Calculated properties

Formula, Symmetry, Case, Functional, Remark, Result, experiment
C1 Hf5 N4, #166, "+1.5% [1-100] uniaxial strain, lateral dimensions fixed", DFT (PBE), -, mean nearest-neighbor separation 2.274 Å; minimum first-shell distance around N 2.268 Å; distance from N to its farthest first-shell neighbor 2.349 Å, -
Ba3HfZr2O9, Cmmm, -, SevenNet-l3i5 (machine-learned potential), without LO-TO splitting, highest Γ-point phonon frequency 735 cm^-1, -
Ag1 Au2 In1, #156, -, SevenNet-l3i5 (machine-learned potential), -, lowest optical-branch frequency at the BZ center (negative for an imaginary mode) 37.85 cm^-1, -
ordered Ge0.875Si0.125, #156, "+1% (0001) biaxial strain, out-of-plane dimension fixed", DFT (PBE), -, mean nearest-neighbor separation 2.480 Å; minimum first-shell distance around Ge 2.431 Å; distance from Ge to its farthest first-shell neighbor 2.523 Å, -
rhombohedral MoS2, -, uniaxial strain ∥ [0001]: +1%, GFN1-xTB (tight binding), doubtful: it relaxed to a cell whose proportions differ from the given one's by over 8%, volume per atom 18 Å³/atom, unstrained MoS2 (R3m): volume = 17.73 Å³/atom (diffraction)
Ag3 In4, #139, -, DFT-LDA, -, a-axis lattice constant 3.080 Å; c 29.34 Å; crystallographic density D_x 9.343 g/cm3; mean nearest-neighbor separation 2.960 Å; minimum first-shell distance around Ag 2.949 Å; distance from Ag to its farthest first-shell neighbor 3.080 Å, -
Al2 O6 Sr1 Zr1, #123, under an applied pressure of 8 GPa, r2SCAN meta-GGA, -, hole conductivity effective mass (directional harmonic mean) 0.792 mₑ, -
As3 B4 In4 P5, #25, -, PET-MAD-S 1.6 (machine-learned potential), -, bulk modulus B_0 93 GPa, -